- C₃Si₃N₈ (space group Pm), neutral N vacancy (site 4 of 8), 42-atom simulation cell, with respect to the elemental phases: PBE+D4 (remark: doubtful: it includes the strain energy of another functional's geometry) formation energy 2.18 eV
- Sb₂WO₆ (space group P1̄): DFT-HSE06 theoretical widest gap near the Fermi level 1.643 eV, theoretical gap between filled and empty levels 1.643 eV; vs expt.: Sb2WO6 (P-1): band gap = 2.38 eV (nanostructure, UV-vis absorption edge of a suspension)
- wurtzite AlAs (space group P63mc), (11-20) surface, 16.0 Å film: PBE0@PBE theoretical band gap 2.81 eV; vs expt.: bulk AlAs (F-43m): band gap = 2.16 eV
- ScInO₃ (space group R3̄), Sn at the In position (site 2 of 2), Sn doping level: 25%: DFT-r2SCAN lattice constant a 5.493 Å, lattice constant c 15.38 Å, mean distance from the doped site to its 6 nearest neighbours 2.202 Å, change in volume per atom 1.861 %
- Ge₂SSe (space group Pmc2₁), atomically thin sheet, 1L: vdW-DF-cx electron affinity 3.33 eV
- ZrP₂ (space group Pnma), vanadium at the Zr position, site fraction 1/8: DFT-PBE substitution energy 2.34 eV
- Li₂Mg (space group Cmcm), Pb at the Mg position, site fraction 1/12: PBE+D3(BJ) density of states within about 0.4 eV of the Fermi level 0.448 states/eV per atom
- HfZrO₄ (space group P4̄2₁m): HSE06@PBE theoretical smallest direct gap 5.701 eV